Calculated properties

At the PBEsol level, Ba2MgCaSe4 in P2/m, #10 (remark: without LO-TO splitting) shows a highest-frequency Γ mode without LO–TO splitting of 220 cm^-1.

At the MACE-MPA-0 (machine-learned potential) level, In4AlAs5 in I-4, #82 shows a ΔHf of -0.29 eV atom⁻¹.

According to AM05, Rb3YCl6 in R-3 (remark: doubtful: it includes the strain energy of another functional's geometry) has a ΔHf of -2.11 eV atom⁻¹.

According to optB88-vdW, Zr4V2C3 in P31m, #157 (keeping the Nb4V2C3 lattice) has a calculated bandgap of 0.00 eV.

According to r2SCAN, MgCl2 in I-42d, #122 (remark: doubtful: it relaxed to a cell whose proportions differ from the given one's by over 8%) has a mean atomic volume of 28.9 Å^3/atom. Experiment gives MgCl2 (P-3m1) a volume of 22.68 Å³/atom (diffraction).

At the HSE06 level, HgCP2 in P2_1/c, #14 shows a calculated bandgap of 1.13 eV.

According to rev-vdW-DF2, Ge2SeTe in R3m, #160 (+2% biaxial strain parallel to (0001)) has an a of 4.065 Å, a c of 22.90 Å, a crystal density of 5.349 g/cm^3, a mean nearest-neighbor separation of 2.741 Å, a shortest bond length from Te to its first coordination sphere of 2.816 Å and a maximum distance from Te to its first-shell neighbors of 2.816 Å.

At the r2SCAN level, AlPt2In in Cmcm, #63 shows a λe-ph of 0.260 and an electron MFP at 300 K of 16.42 nm.

At the rVV10 level, ScInSb2Se6 in R3m, #160 (remark: doubtful: the gap is so narrow that the bands may be inverted) shows a hole conductivity effective mass (directional harmonic mean) of 0.453 m_0.

At the r2SCAN+SOC level, wolframite InTaO4 in P2/c (-1% uniaxial strain along [010]) shows a mean atomic volume of 12.0 Å^3/atom. Experiment gives unstrained InTaO4 (P2/c) a volume of 11.98 Å³/atom (diffraction).

According to HSE06, Ag in Fm-3m, #225 has a near-Fermi-level density of states (DOS, window half-width ≈ 0.4 eV) of 0.232 states/eV per atom.

According to PBEsol, Ba4RhAsBrCl in P2/m, #10 (+2% axial strain in the [010] direction) has an E_strain of 1.656 meV per atom and a σ (uniaxial, tension positive) of 0.778 GPa.

According to PBEsol, Ca4TaNbP6 in C2, #5 has a ΔHf of -0.82 eV atom⁻¹.

At the MACE-MPA-0 (machine-learned potential) level, Zn8SnGe3O16 in Cm, #8 shows a polycrystalline shear wave velocity of 2.933 km/s and an elastic-constant Debye temperature TD of 436.9 K.

At the HSE06 level, V3MoRu2 in P4/mmm shows a near-Fermi-level density of states (DOS, window half-width ≈ 0.2 eV) of 0.657 states/eV per atom.

At the PBEsol level, Cd2HgZnSe4 in P-4m2, #115 (remark: without LO-TO splitting) shows a highest-frequency Γ mode without LO–TO splitting of 203 cm^-1.

According to r2SCAN, TaAl3 in P4/mmm, #123 (remark: doubtful) has a near-Fermi-level density of states (DOS, window half-width ≈ 0.2 eV) of 0.361 states/eV per atom.

At the PET-OMat-S (machine-learned potential) level, monoclinic Cu2GeS3 (+1% biaxial strain parallel to (010)) shows a lowest zone-centre optic mode frequency (negative when imaginary) of 59.56 cm^-1.

According to r2SCAN, BaSrMoWO8 in I-4m2, #119 has a calculated bandgap of 4.56 eV.

According to PBEsol, CaLaRhNi in Amm2, #38 has a ΔHf of -0.37 eV atom⁻¹.

According to r2SCAN, La2CuSi in Amm2, #38 (remark: doubtful) has a resistivity ρ at 300 K of 177.7 micro-ohm cm.

According to rigid-ion Morse (force field), SnGeO4 in I-4m2, #119 (at 10 GPa) has a mean atomic volume of 11.2 Å^3/atom.

According to r2SCAN, rhombohedral Ba2BiSbO6 has a crystal density of 7.409 g/cm^3, a mean nearest-neighbor separation of 2.186 Å, an a of 6.080 Å, a c of 14.73 Å and an average distance from Ba to its 6 nearest neighbors of 2.886 Å. In the lab, it shows a = 6.059, c = 14.781 Å (diffraction).

According to G0W0+BSE, SrCa5O6 in C2/m, #12 (-1.5% biaxial strain parallel to (001)) has a BSE refractive index at 589 nm of 1.939.